DFT results

Crystal  Symmetry  Case  expt.  Method  Remark  Result
In3B2As5  Imm2  -  -  r2SCAN meta-GGA  -  lowest ω_opt(Γ) (< 0 if imaginary) 43.61 1/cm
CsBa2F5  I4/mmm  -  -  r2SCAN meta-GGA  -  lowest ω_opt(Γ) (< 0 if imaginary) -68.56 1/cm; mean high-frequency relative permittivity 2.305; static refractive index n(0) averaged over directions 1.518; signed birefringence (n_ε − n_ω) -0.019
Al2Sn4O11  P-1  -  -  r2SCAN+D3(BJ)  -  lowest ω_opt(Γ) (< 0 if imaginary) 75.69 1/cm; mean high-frequency relative permittivity 3.527; static refractive index n(0) averaged over directions 1.878
Al2C  P-3m1  -  -  DFT-LDA  -  lowest ω_opt(Γ) (< 0 if imaginary) 294.9 1/cm
Nb5VMo2  C2  -4.5% uniaxial strain along [100]  -  r2SCAN meta-GGA  -  lowest ω_opt(Γ) (< 0 if imaginary) 150.7 1/cm
cobalt disilicide  P4/mmm  -  -  DFT (PBEsol)  -  lowest ω_opt(Γ) (< 0 if imaginary) 213.1 1/cm
K4H3F  I4/mmm  at 1.5 GPa  -  r2SCAN+D3(BJ)  -  lowest ω_opt(Γ) (< 0 if imaginary) 84.18 1/cm; mean high-frequency relative permittivity 2.462; static refractive index n(0) averaged over directions 1.569; signed birefringence (n_ε − n_ω) -0.003
Zr3FeO  Pm-3m  -  -  r2SCAN meta-GGA  not the ground state  lowest ω_opt(Γ) (< 0 if imaginary) 130.2 1/cm
MoOBr2I2  C2/m  +0.75% biaxial strain in the (001) plane  -  r2SCAN+rVV10  -  lowest ω_opt(Γ) (< 0 if imaginary) -138.6 1/cm
Pt3TeS3Se2  Cm  -  -  rVV10  -  lowest ω_opt(Γ) (< 0 if imaginary) 70.07 1/cm
Cd4Zn2Se2Te3S  P1  -  -  r2SCAN meta-GGA  -  lowest ω_opt(Γ) (< 0 if imaginary) 35.59 1/cm
3R-tungsten disulphide  R3m  +0.5% uniaxial strain along [11-20]  unstrained WS2 (P63/mmc): thermal conductivity 53 W/(m K) (bilayer), thermal conductivity 124 W/(m K) (in the basal plane, 295 K), thermal conductivity 2.9 W/(m K) (along c, 295 K, frequency-domain thermoreflectance)  rev-vdW-DF2  -  lowest ω_opt(Γ) (< 0 if imaginary) 290.2 1/cm; orientation-averaged phonon thermal conductivity at 300 K 117.2 W/mK; κ_L perpendicular to c at 300 K 174.2 W/mK; lattice thermal conductivity in the c direction at 300 K 3.196 W/mK; isotropic average of the lattice thermal conductivity tensor at 300 K in the absence of isotopic disorder 159.0 W/mK